Ba2MgCl6 (space group P21/c, no. 14) by HSE06 hybrid DFT → calculated bandgap energy 7.0 eV
V2ReC (space group Cmcm) by r2SCAN meta-GGA → calculated bandgap energy 0.0 eV
LiCd2GaS4 (space group I-42m, no. 121) by HSE06 hybrid DFT → calculated bandgap energy 3.1 eV
spinel HgCr2Se4 by r2SCAN meta-GGA → calculated bandgap energy 0.0 eV; vs measured: band gap 0.3 eV (20 K, ARPES)
Ag2MgSiTe4 (space group I-4, no. 82) by HSE06 hybrid DFT → calculated bandgap energy 1.8 eV
Y10C3Bi4 (space group I4/mmm, no. 139) by r2SCAN meta-GGA → calculated bandgap energy 0.0 eV
Sr24Hf6O35S (space group P1, no. 1) by HSE06 hybrid DFT → calculated bandgap energy 4.8 eV
LaHf2F11 (space group Ibam, no. 72) by DD-RSH-CAM with spin-orbit coupling → calculated bandgap energy 13.2 eV
In4SnSe4 (space group Pa-3, no. 205) by HSE06 hybrid DFT → calculated bandgap energy 1.7 eV; vs measured: band gap 1.6 eV (powder, diffuse reflectance UV-visible spectroscopy)
CN (space group R-3m) by HSE06 hybrid DFT → calculated bandgap energy 3.1 eV
Ga2S3 (space group R-3m) by r2SCAN+D4 → calculated bandgap energy 0.6 eV; vs measured: Ga2S3 (α): optical gap 3.42 eV (77 K)
SrFeTeO6 (space group C2, no. 5) by HSE06 hybrid DFT → calculated bandgap energy 2.1 eV
Hg2MoO3(SeO3) (space group Pbcm, no. 57) by DD-r2SCANH with spin-orbit coupling → calculated bandgap energy 3.6 eV
Ga4SnSb2Te (space group I-42m, no. 121) by evGW0 → calculated bandgap energy 0.7 eV
Mg2NbN3 (space group Cc) by HSE06 hybrid DFT → calculated bandgap energy 2.6 eV
chalcopyrite CuBSe2 (space group I-42d, no. 122) by DD-r2SCANH with spin-orbit coupling → calculated bandgap energy 2.4 eV
Bi7RhSb24Se48 (space group Cm, no. 8) by HSE06 hybrid DFT → calculated bandgap energy 0.9 eV
Th2S3-type Ti2O3 by HSEsol → calculated bandgap energy 0.8 eV; vs measured: Ti2O3 (corundum, R-3c): band gap 0.1 eV (earlier experiment)
4H-SiC (space group P63mc, no. 186) by an optimally tuned hybrid → calculated bandgap energy 3.4 eV; vs measured: band gap 3.23 eV (4H, indirect)
Ag3CuCl4 (space group Pmn21) by an optimally tuned hybrid with spin-orbit coupling → calculated bandgap energy 3.0 eV
Sc8OsAu2 (space group C2/m, no. 12) by HSE06 hybrid DFT → calculated bandgap energy 0.0 eV
Al4SnBi2Te (space group I-42m, no. 121) by HSE06 hybrid DFT → calculated bandgap energy 1.1 eV
Cs12FeIr3F28 (space group Immm, no. 71) by HSE06 hybrid DFT → calculated bandgap energy 0.1 eV
Ca8CoMn8Si7O32 (space group Cm) by r2SCAN+U → calculated bandgap energy 0.4 eV
hawleyite (CdS), start: HSE06 by GW (G0W0 from HSE06) → calculated bandgap energy 2.7 eV; vs measured: band gap 2.4 eV (zincblende, 300 K, direct)
Sr2Sn (space group Pnma, no. 62) by HSE06 hybrid DFT → calculated bandgap energy 0.6 eV
In2HfI6 (space group R-3, no. 148) by HSE06 hybrid DFT → calculated bandgap energy 2.5 eV
VFeB (space group P-62m, no. 189) by r2SCAN meta-GGA → calculated bandgap energy 0.0 eV
YInSe3 (space group R3m) by G0W0 with spin-orbit coupling → calculated bandgap energy 1.7 eV
Ni2Ge3O8 (space group C2/m, no. 12) by HSE06 hybrid DFT → calculated bandgap energy 4.2 eV
LiPd5Cu2 (space group I4/mmm, no. 139) by r2SCAN meta-GGA → calculated bandgap energy 0.0 eV
Cu17Sn2 (space group R-3m, no. 166) by r2SCAN meta-GGA → calculated bandgap energy 0.0 eV